[r2SCAN+rVV10] CuScTe2 in P3m1: density = 5.91 g/cm³, energy above competing phases = 36 meV/atom, cohesive energy = 4.23 eV/atom
[r2SCAN meta-GGA] intermetallic YMg9 in P-6m2, No. 187: highest vibration at Γ, without the longitudinal shift = 264 cm⁻¹, lowest optical vibration = 40 cm⁻¹, frequency of Y in step with its own copies = 73 cm⁻¹
[r2SCAN meta-GGA] titanium niobium sulfide TiNbS in P4/nmm, No. 129: root-mean-square Fermi velocity = 4.26 10⁵ m/s, plasma frequency along a = 4.75 eV, plasma frequency along b = 4.75 eV, plasma frequency along c = 1.74 eV
[r2SCAN meta-GGA] barium calcium tantalum nitride BaCaTaN3 in P2_1, No. 4: density = 5.87 g/cm³, energy above competing phases = 29 meV/atom, cohesive energy = 5.78 eV/atom
[r2SCAN+rVV10] TlNbI3BrCl2 (210) in P1, No. 1: surface energy = 0.16 J/m2
[Boltzmann equation in the hybrid HSE06] rhodium tungsten oxide Rh2WO6 in P-31m, No. 162, temperature: 300: mean lattice thermal conductivity at 300 K by the Boltzmann equation in HSE06 = 32.85 W/(m K), lattice thermal conductivity in its worst direction at 300 K by the Boltzmann equation in HSE06 = 28.72 W/(m K), ratio of the best direction's lattice thermal conductivity to the worst's at 300 K by the Boltzmann equation in HSE06 = 1.22, mean width of the phonons, as a share of their frequency, at 300 K by the Boltzmann equation in HSE06 = 0.90 %, share of the lattice thermal conductivity that is tunnelling between modes at 300 K by the Boltzmann equation in HSE06 = 1.00 %
[r2SCAN meta-GGA] intermetallic PaAu2Sn (112) in I4/mmm, No. 139: work function = 4.16 eV
[r2SCAN meta-GGA] Ca5Si2N6 in C2/m: volume = 14.1 Å³/atom; vs experiment: volume 14.34 Å³/atom (293 K, diffraction)
[r2SCAN meta-GGA] Rb3KBi4O12 in P4/mmm, (100) surface: surface energy = 0.68 J/m2
[r2SCAN, for the best-conducting or the mean polarisation] beryllium aluminum boride Be12AlB6 in C2/m, No. 12: energy of the lowest plasmon for the best-conducting or the mean polarisation = 2.56 eV
[linear response in PBEsol] Hf3Ti2TaN6 in Cm (remark: relaxed again into space group C2/m): electron-phonon coupling λ = 1.11
[r2SCAN meta-GGA] titanium tin oxide TiSnO3 in R3m, No. 160, (10-11) slab (remark: may be polar): surface energy = 0.60 J/m2
[r2SCAN meta-GGA] ruthenium monophosphide (RuP) in P-1, No. 2, (11-1) slab: surface energy = 1.47 J/m2
[r2SCAN+rVV10] SiSe4 in I-42d, No. 122: volume = 26.4 Å³/atom
[r2SCAN meta-GGA] xenotime yttrium(III) phosphate in I4_1/amd, No. 141: bulk modulus = 150 GPa; vs experiment: bulk modulus 149 GPa (zircon, 300 K, synchrotron powder XRD)
[r2SCAN+U] potassium cuprate(III) (KCuO2) in P4/mbm, No. 127: calculated least direct gap = 1.96 eV